| Compound | Space group | Case | expt. | Functional | Remark | Result |
|---|---|---|---|---|---|---|
| InP | - | at 2 GPa | InP (F-43m) at ambient pressure: bulk modulus = 72.47 GPa | DFT-LDA | - | bulk modulus 80 GPa |
| beta-NaN3 | - | - | - | DFT-LDA | without LO-TO splitting | top zone-centre optical mode 2199 cm^-1 |
| rock salt PbSe | Fm-3m, #225 | ε_[001] = +1.2%, uniaxial | unstrained PbSe (Fm-3m): volume = 28.45 Å³/atom (120 K, diffraction) | GFN1-xTB (tight binding) | - | volume 26.3 Å³/atom |
| cubic SrB6 | Pm-3m, #221 | - | formation enthalpy = -50.4 kcal/mol (298 K) | DFT (PBE) | - | ΔHf -0.45 eV/atom |
| zinc blende GaN | - | - | band gap = 3.28 eV (zinc blende, direct) | DFT (PBE) | - | calculated VBM–CBM gap 1.78 eV |
| W2IrCu | Pmm2 | - | - | r2SCAN meta-GGA | - | volume 14.4 Å³/atom |
| rock salt TaC | - | at 7.5 GPa | TaC (rock salt, Fm-3m) at ambient pressure: bulk modulus = 283 GPa (single crystal, from measured single-crystal elastic constants) | DFT-LDA | - | bulk modulus 391 GPa |
| BeZnTe2 | P-4m2 | - | - | DFT (PBEsol) | - | isotropic shear modulus μ (Hill approximation) 30.48 GPa; Young's modulus E in the Hill approximation 77.21 GPa; maximum phonon frequency at Γ (simulation cell) 471.9 cm^-1; ΔE_mix vs. F-43m ZnTe and F-43m BeTe 18.57 meV atom⁻¹; polycrystalline Poisson's ratio ν (Hill average) 0.267; longitudinal sound velocity vl (polycrystalline) 4.178 km/s |